Calculated properties

[DFT (LDA)] ordered Sn0.5Ge0.5Te, nanosheet, biaxially strained in plane by +2%: calculated smallest direct gap = 0.866 eV
[rev-vdW-DF2] ZrSn2S6 [C2/m], -1.5% biaxial strain in the (001) plane: calculated smallest direct gap = 1.027 eV
[DFT (r2SCAN)] stannite-type Cu2MgSnSe4: calculated smallest direct gap = 0.226 eV
[hybrid DFT (HSE06)] tetragonal Pb2HfTiO6 [P4/mmm]: calculated smallest direct gap = 2.843 eV
[DFT-PBE] monoclinic ordered RuGe0.5Si0.5 [P2_1], +1.5% biaxial strain in (001), no Poisson relaxation (remark: doubtful: the gap is so narrow that the bands may be crossed or inverted): calculated smallest direct gap = 0.258 eV; vs measured: unstrained RuGe0.5Si0.5 (alloy, P213): band gap 0.2 eV (electrical transport)
[HSE06@PBE] rhombohedral ordered In0.5Ga0.5S [R3m], at the lattice parameters of InGaSe2: calculated smallest direct gap = 1.035 eV
[revTPSS] rhombohedral YScB2S6 [R-3]: calculated smallest direct gap = 2.175 eV
[hybrid DFT (HSE06)] AlN, uniaxially strained by -2.25% along [11-20], zero transverse strain: calculated smallest direct gap = 5.834 eV; vs measured: unstrained AlN (2H, P63mc): band gap 6.2 eV (direct)
[HSE06@PBE] orthorhombic ordered W0.25Mo0.75S2 [Pmm2], +0.8% (001) biaxial strain: calculated smallest direct gap = 1.965 eV
[DFT-PBEsol] monoclinic ordered Ge0.125Si0.875 [Cm], starting from the P1 structure: calculated smallest direct gap = 0.749 eV
[GLLB-SC] In2Ge2O7 [Fd-3m], +1.2% biaxial strain in the (001) plane: calculated smallest direct gap = 3.030 eV; vs measured: unstrained In2Ge2O7 (C2/m): band gap 4.43 eV
[HSE06@PBE] Ga2SeS [P-6m2]: calculated smallest direct gap = 1.762 eV
[PBE0@PBE] orthorhombic SnSi5Ge6 [Pmm2] (remark: doubtful: the step to a band edge, which was taken from another method's bands, may not hold here): calculated smallest direct gap = 1.448 eV
[PBE0@PBE] Na4ZrCO6 [C2], -1.5% biaxial strain in the (010) plane: calculated smallest direct gap = 6.014 eV
[hybrid DFT (HSE06)] orthorhombic HfSnO4 [Cmmm], +2% (001) biaxial strain: calculated smallest direct gap = 3.665 eV
[PBE0] orthorhombic K2CuSb [Cmcm], -1% (001) biaxial strain: calculated smallest direct gap = 2.627 eV
[WC] monoclinic LiInW2O8 [P2]: calculated smallest direct gap = 3.128 eV
[DFT-PBEsol] trigonal Sn3N4 [P31c]: calculated smallest direct gap = 0.312 eV; vs measured: Sn3N4 (γ, spinel, Fd-3m): band gap 1.6 eV (direct, approximate)
[GW (G₀W₀@PBE)] cubic CTiO4 [F-43m]: calculated smallest direct gap = 6.437 eV
[GW (G₀W₀@PBE)] antifluorite Li2Te [Fm-3m], -4.5% uniaxial strain along [001]: calculated smallest direct gap = 4.647 eV
[PBE+U] monoclinic ordered Ti0.5Zr0.5O2 [Pc]: calculated smallest direct gap = 3.259 eV; vs measured: Ti0.5Zr0.5O2 (alloy, Pbcn): band gap 3.65 eV (diffuse reflectance at room temperature)
[HSE06@PBE] tetragonal HfZr2GeO8 [I-4], -0.5% (001) biaxial strain: calculated smallest direct gap = 6.417 eV
[DFT (LDA)] wurtzite AlSb, -1.5% (10-10) biaxial strain: calculated smallest direct gap = 0.911 eV; vs measured: unstrained AlSb (phase not stated): smallest direct gap 2.3 eV (0 K, at zone centre)
[DFT-PBEsol] orthorhombic SnGeSi2O8 [Immm], uniaxially strained by +2% along [100], zero transverse strain: calculated smallest direct gap = 2.147 eV